Calculated properties

When orthorhombic PdZnO$_2$ (space group Pmna) (biaxially strained by +2% in the (010) plane, cell otherwise fixed) is calculated with HSE06@PBE, the computed VBM–CBM gap is 2.60 eV. When rock-salt gallium monoarsenide is calculated with MACE-MPA-0 (machine-learned potential), the average volume per atom is 19.0 Å³ per atom. Experimentally, GaAs (F-43m) has a volume of 22.59 Å³/atom (diffraction). When TiNiCu (space group I4mm) (-1% uniaxial strain along [110]) is calculated with EAM (force field) (remark: doubtful: it relaxed to a cell whose proportions differ from the given one's by over 8%), the average volume per atom is 13.5 Å³ per atom. When orthorhombic Sn$_2$NiCu$_5$ (space group Pmm2) is calculated with DFT-LDA, the average volume per atom is 13.2 Å³ per atom. We ran GGA-PBE on HfZrC2 (space group P4/mmm) and found that its average DOS within approximately ±0.2 eV of the Fermi level is 0.140 states/eV per atom, its arithmetic mean of the Voigt and Reuss shear moduli is 171.9 GPa, its Young's modulus E in the Hill approximation is 413.3 GPa, its single-crystal elastic constant C11 is 455.2 GPa, its single-crystal elastic constant C12 is 134.0 GPa and its single-crystal elastic constant C13 is 104.4 GPa. When trigonal AlIn$_2$As$_2$Sb (space group P3m1) (at 2 GPa) is calculated with B3LYP (remark: doubtful: the run may have ended in a false, metastable or unconverged electronic or spin state), the computed smallest valence-to-conduction band gap at the same k-point is 0.274 eV. We ran GGA-PBEsol on monoclinic In$_2$Sc$_4$YN$_7$ (space group Cm) ([010] axis strained uniaxially by +3.6%) and found that its average volume per atom is 12.3 Å³ per atom. When rhombohedral CoTiO$_3$ (cobalt titanium trioxide) (space group R-3) (biaxially strained by -3% in the (10-10) plane) is calculated with GGA-PBE, the cell length c is 13.58 Å, the ρ is 5.121 g cm⁻³, the average nearest-neighbour interatomic distance is 1.899 Å, the d$_{min}$(Ti–first shell) is 1.858 Å, the distance from titanium to the furthest atom in its first coordination sphere is 2.121 Å and the strain perpendicular to the (10-10) plane is 3.000 %. In experiments on unstrained CoTiO3 (R-3), the density is 4.987 g/cm³. In experiments on unstrained CoTiO3 (ilmenite type, R-3), a = 5.066, c = 13.918 Å (298 K, X-ray diffraction). We ran GGA-PBE on orthorhombic Zn$_3$Cu$_2$Fe$_8$B$_4$ (space group Cmmm) and found that its maximum atom-resolved spin moment is 1.690 μ_B. When InGa3S4 (space group P3m1) is calculated with PET-OMat-S+D3(BJ) (machine-learned potential), the bulk modulus is 32 GPa. We ran GGA-PBE on Pb2ZrTiO6 (space group P4/mmm) and found that its formation enthalpy is -2.33 eV/atom. We ran GGA-PBEsol on a 2D sheet of MoS$_2$ (moly disulfide) (+1.6% in-plane uniaxial strain perpendicular to the shortest lattice vector) and found that its IP is 5.97 eV.